First-principles data

Ga2S2Te (Cc), +3% uniaxial strain along [100], other dimensions held
functional: HSE
theoretical minimum direct energy gap: 2.648 eV
strain energy per atom: 3.430 meV per atom
axial stress under uniaxial loading (tensile positive): 1.323 GPa

LaRbSeTe (R3m)
functional: LDA
volume per atom: 34.7 Å^3/atom

Mg3Ba2Si (R-3m)
functional: SevenNet-0 (machine-learned potential)
volume per atom: 29.5 Å^3/atom

calcio-olivine (dicalcium silicate)
functional: RS-DDH
theoretical band gap E_g: 7.58 eV

tantalum disulfide (TaS2) (R-3m), -1.6% biaxial strain in the (0001) plane
functional: HSE06+D3(BJ)
volume per atom: 17.9 Å^3/atom
expt.: unstrained TaS2 (Fmm2): volume 35.06 Å³/atom (diffraction)

AsTeS (C2/m)
functional: TPSSh
theoretical minimum direct energy gap: 1.192 eV

MoReB2 (Amm2), on the lattice of ReCrB2
functional: r²SCAN
lowest zone-centre optic mode frequency (negative when imaginary): 198.5 cm⁻¹

BeCN2 (I-4m2), +4.5% biaxial strain in the (001) plane
functional: r²SCAN
lattice parameter a: 3.105 Å
lattice parameter c: 8.446 Å
calculated density: 2.000 g cm⁻³
mean nearest-neighbour distance: 1.366 Å
minimum distance from N to its nearest neighbors: 1.226 Å
longest N bond length in the first coordination shell: 1.226 Å